DFT results

With r²SCAN, we obtain for tetragonal ScW intermetallic in P4/nmm a cell length a of 3.233 Å, a c lattice constant of 7.568 Å, a ρ_calc of 9.605 g cm⁻³, an average distance from each atom to its closest neighbor of 2.784 Å and a shortest interatomic contact of 2.674 Å. Calculations on tetragonal manganese nickel selenide MnNi5Se8 in I-4m2 with PBEsol yield a cell length a of 6.961 Å and a c lattice constant of 9.840 Å. With r²SCAN, we obtain for Co-site Al in tetragonal W2RhCo intermetallic in I4/mmm (1 in every 8 substituted) a cell length a of 3.792 Å, a c lattice constant of 7.753 Å, a doped-site bond distance d_avg, averaged over the 12 nearest neighbours of 2.738 Å and a relative variation of the volume per atom of 1.043 %. Calculations on monoclinic yttrium tungsten oxide YWO4 in C2/c with r²SCAN yield a cell length a of 6.758 Å, a lattice constant b of 10.99 Å and a c lattice constant of 5.037 Å. With HSE06, we obtain for triclinic copper zinc indium sulfide CuZn3InS5 in P1 a cell length a of 6.349 Å, a lattice constant b of 6.706 Å and a c lattice constant of 10.24 Å. Calculations on hexagonal W2VCN2 in P-6m2 with r²SCAN yield a cell length a of 2.856 Å and a c lattice constant of 8.278 Å. Calculations on MgIn2VO6 in R3 with r²SCAN yield a cell length a of 5.270 Å and a c lattice constant of 13.94 Å. Calculations on tetragonal YbRhIn5 intermetallic in P4/mmm with r²SCAN yield a cell length a of 4.617 Å and a c lattice constant of 7.461 Å. As measured, it has a = 4.604, c = 7.447 Å (single crystal, single-crystal X-ray diffraction). Calculations on RbGaSbH in P3m1 with HSE06 yield a cell length a of 4.393 Å, a c lattice constant of 6.382 Å, a ρ_calc of 4.327 g cm⁻³, an average distance from each atom to its closest neighbor of 2.177 Å and a shortest interatomic contact of 1.637 Å. With r²SCAN+D3(BJ), we obtain for monoclinic bismuth telluride BiTe2 in C2/m a cell length a of 18.30 Å, a lattice constant b of 4.433 Å and a c lattice constant of 13.24 Å. Calculations on Co-site Pd (site 3 of 3) in rhombohedral Ti2Co3Sn2 intermetallic in R3m (1 in every 12 substituted) with PBEsol yield a cell length a of 4.218 Å, a c lattice constant of 20.43 Å, a doped-site bond distance d_avg, averaged over the 14 nearest neighbours of 2.786 Å and a relative variation of the volume per atom of 1.562 %. Calculations on O-site P (site 10 of 10) in orthorhombic barium tantalum oxide BaTa6O16 in Amm2 (with 6.25% phosphorus) with HSE06 yield a cell length a of 3.858 Å, a lattice constant b of 10.18 Å, a c lattice constant of 16.06 Å, a doped-site bond distance d_avg, averaged over the 3 nearest neighbours of 2.560 Å and a relative variation of the volume per atom of 4.873 %. Calculations on Tl-site Pb in cubic francium thallium rhodium fluoride Fr2TlRhF6 in Fm-3m (1 in every 4 substituted) with r²SCAN yield a cell length a of 9.259 Å, a doped-site bond distance d_avg, averaged over the 6 nearest neighbours of 2.497 Å and a relative variation of the volume per atom of -1.593 %. Calculations on As-site Sn (next to 1 Al and 3 Ga) in monoclinic Al3Ga3P4As2 in Pm (1 in every 4 substituted) with r²SCAN yield a cell length a of 6.862 Å, a lattice constant b of 3.895 Å, a c lattice constant of 9.722 Å, a doped-site bond distance d_avg, averaged over the 4 nearest neighbours of 2.571 Å and a relative variation of the volume per atom of 2.212 %. With HSE06, we obtain for Ti-site Te in baddeleyite-type TiO2 in P2_1/c (1 in every 16 substituted) a cell length a of 4.838 Å, a lattice constant b of 4.885 Å, a c lattice constant of 5.082 Å, a doped-site bond distance d_avg, averaged over the 7 nearest neighbours of 2.178 Å and a relative variation of the volume per atom of 2.866 %. With r²SCAN, we obtain for Ge-site Ti in stannite-type ZnCu2GeSe4 (1 in every 4 substituted) a cell length a of 5.593 Å, a c lattice constant of 11.16 Å, a doped-site bond distance d_avg, averaged over the 4 nearest neighbours of 2.419 Å and a relative variation of the volume per atom of 0.228 %.